First-principles data

crystal	symmetry	system	method	remark	result	lab value
HfTeSe₄	C2/m	neutral tellurium vacancy (VTe), 36-atom cell, from the pure elements	HSE06+D3(BJ)	doubtful: it includes the strain energy of another functional's geometry	defect formation enthalpy ΔHf 1.67 eV	-
intermetallic Hf₂TaIr	P4/mmm	neutral iridium vacancy (VIr), 32-atom cell, from the pure elements	mBEEF	doubtful: it includes the strain energy of another functional's geometry	defect formation enthalpy ΔHf 2.36 eV	-
Hf₂SnGeO₈	Pmmm	neutral hafnium vacancy (VHf) (site 2 of 3), 24-atom cell	DFT (LDA)	-	theoretical largest gap near EF 1.981 eV; theoretical energy separation between the highest filled and lowest empty states 0.000 eV	-
CsPbCl₂Br (101)	P4/mbm	9.4 Å film	DFT-HSE06	-	theoretical lowest direct bandgap 4.019 eV	bulk CsPbCl2Br (alloy, Pnma): band gap 2.88 eV